1. La5FeAg2 (Pbam): PET-OMat-S (machine-learned potential) shear modulus (Hill average) 10.68 GPa, Young's modulus (Hill average) 29.09 GPa, Poisson's ratio (Hill average) 0.361, longitudinal speed of sound in a polycrystal 2.721 km/s, transverse speed of sound in a polycrystal 1.268 km/s, elastic Debye temperature 136.6 K
2. Fe2B (I4/mcm): PBEsol density of states within about 0.4 eV of the Fermi level 0.873 states/eV per atom, spin polarisation near the Fermi level -4.72 %, largest spin moment on one atom 1.697 μB [measured: ordered moment 1.9 μB (tetragonal CuAl2-type, for Fe)]
3. UCuSb2(100) slab (P4/nmm), film thickness 4.3 Å: r2SCAN density of states within about 0.2 eV of the Fermi level 0.740 states/eV per atom, spin polarisation near the Fermi level 22.30 %, largest spin moment on one atom 2.412 μB
4. Sr2Rh3AgSb4 (P-4m2): PBEsol density of states within about 0.4 eV of the Fermi level 0.566 states/eV per atom
5. TiRu2Ni3Al4(110) slab (P4mm), film thickness 6.3 Å: r2SCAN surface energy 2.0 J/m²
6. Sr4Cd2Bi3Sb (Cm): MACE-MPA-0 (machine-learned potential) energy of formation -0.7 eV per atom
7. PbSn3Te4 (Cmmm), copper dopant on a tin site (site 1 of 2), 1 out of 12: mBEEF (remark: doubtful: it includes the strain energy of another functional's geometry) substitution energy 0.5 eV
8. B2 CoAl (Pm-3m), Ru substituting for Co, 1 in 16: r2SCAN lattice constant a 2.835 Å, mean distance from the doped site to its 8 nearest neighbours 2.481 Å, change in volume per atom 1.261 %
9. Y2MnSe3S (R-3m): PBEsol density 4.633 g/cm³, mean distance to the nearest neighbour 2.549 Å, lattice constant a 7.991 Å, lattice constant c 19.51 Å, mean distance from S to its 4 nearest neighbours 2.644 Å, mean distance from Se to its 4 nearest neighbours 2.749 Å
10. CsMgTlCl6 (P312): HSE06 lattice constant a 6.684 Å, lattice constant c 7.837 Å, density 3.145 g/cm³, mean distance to the nearest neighbour 2.640 Å, shortest distance between two atoms 2.521 Å
11. LaPtSb (P6_3mc), neutral lanthanum self-interstitial, supercell of 24 atoms: LDA density of states within about 0.4 eV of the Fermi level 0.467 states/eV per atom
12. Mg4Au2Ag3 (P-3m1), neutral silver vacancy (14-fold site), relative to the pure elements, supercell of 36 atoms: PBEsol defect formation energy 0.6 eV